First-principles data

When HgNaAs (Fddd) is calculated with r²SCAN+rVV10, the energy of formation is -0.32 eV/atom. When CuYCaSi3 (Fmmm) is calculated with r2SCAN meta-GGA, the field gradient Vzz (Ca) is -0.68 ×10²¹ V/m², the field gradient's asymmetry (Ca) is 0.02, the quadrupole coupling size (Ca) is 0.670 MHz, the highest NQR line (Ca) is 0.144 MHz, the field gradient Vzz (Y) is -1.23 ×10²¹ V/m² and the field gradient's asymmetry (Y) is 0.36. When ZnSr2TeO6 (C2/m) is calculated with HSE06 hybrid DFT, the calculated least direct gap is 3.46 eV, the calculated band gap with spin-orbit coupling is 3.47 eV and the calculated least direct gap with spin-orbit coupling is 3.47 eV. When ZnSr2TeO6 (C2/m) is measured, the band gap is 4.14 eV (powder, 298 K, diffuse reflectance). When Ir9Ta2Sc (P4/mmm) is calculated with r2SCAN meta-GGA, the colour CIELAB (L*) is 78, the colour CIELAB (a*) is -1, the colour CIELAB (b*) is -5 and the colour CIELAB (C*) is 5.